DFT results

1. Ruddlesden-Popper O4SnSr2 (I4/mmm): HSE06+BSE refractive index at 589 nm with excitons 2.022
2. Al4Au3Ru (P4/mmm): DFT-LDA (remark: without LO-TO splitting) highest zone-center phonon 317 cm⁻¹
3. SrTa4O11 (P6322): GGA-PBEsol volume 13.0 Å³ per atom; vs experimental value: volume 13.05 Å³/atom (295 K, diffraction)
4. Au3Ga2Ni3 (Pmmm): HSE volume 14.0 Å³ per atom
5. Ag2Au5Mg (I4/mmm), -0.75% biaxial strain in the (100) plane: r²SCAN calculated band gap 0.00 eV
6. coesite (O2Si) (C2/c), -2% biaxial strain in the (100) plane: evGW0@r2SCAN calculated smallest direct gap 9.693 eV, median energy of the optical transitions 17.44 eV; vs experimental value: unstrained O2Si (P42/mnm): optical gap 8.75 eV (single crystal, 290 K, optical absorption threshold)
7. AcCsS2 (P63/mmc): GGA-PBEsol volume 33.7 Å³ per atom
8. SrPtMnGe2 (I-4m2): PBEsol+DMFT largest lasting moment of a d shell in the paramagnet 2.915 μB, largest instantaneous moment of a d shell 3.230 μB
9. NiSi2Zr (Pmn21): r²SCAN formation energy -0.64 eV per atom
10. Cu3CoPtNi (P4mm): EAM (force field) (remark: doubtful: it relaxed to a cell whose proportions differ from the given one's by over 8%) lowest optical phonon at the zone centre (negative if imaginary) 71.48 cm⁻¹
11. AlIn5P6 (Pm), +0.75% biaxial strain in the (010) plane: HSE longest distance from In to its first shell of neighbours 2.604 Å, strain normal to the (010) plane -0.479 %
12. HgSe2Zn (Pmc21): LMBJ electron effective mass 0.12 electron masses
13. ClSeY (Pmmn): r2SCAN+D3(BJ) volume 28.5 Å³ per atom
14. Pd3PtTi4 (Fmm2): AM05 (remark: doubtful: it includes the strain energy of another functional's geometry) formation energy -0.66 eV per atom
15. NiO3Sr (P63mc): HSEsol calculated smallest direct gap 3.062 eV
16. Al6As3GaSb4 (R3m): GGA-PBEsol calculated band gap 0.25 eV
17. MnMoVW (P-43m): MACE-MPA-0 (machine-learned potential) volume 14.2 Å³ per atom
18. GeSiY (P-6m2), P-6m2 order with 100% unlike pairs: r2SCAN+SOC density of states within about 0.4 eV of the Fermi level 0.509 states/eV per atom, energy relative to the P6/mmm order 6.427 meV/atom
19. As5Ga6InP2 (Imm2): GGA-PBEsol electron effective mass 0.04 electron masses
20. AlNbW6 (P4/mmm): DFT-LDA density of states within about 0.2 eV of the Fermi level 0.757 states/eV per atom
21. TiZrW2C4 (P2/m): OFR2 (remark: doubtful: it includes the strain energy of another functional's geometry) formation energy -0.53 eV per atom
22. YRu3AlAs (P-6m2): MGGAC calculated band gap 0.00 eV
23. BaLiScTe3 (P21/m): r2SCAN0 calculated band gap 2.17 eV
24. Sc2Co3Fe (P63/mmc): HSE density of states within about 0.4 eV of the Fermi level 0.440 states/eV per atom, spin polarisation near the Fermi level -15.69 %, largest spin moment on one atom 3.082 μB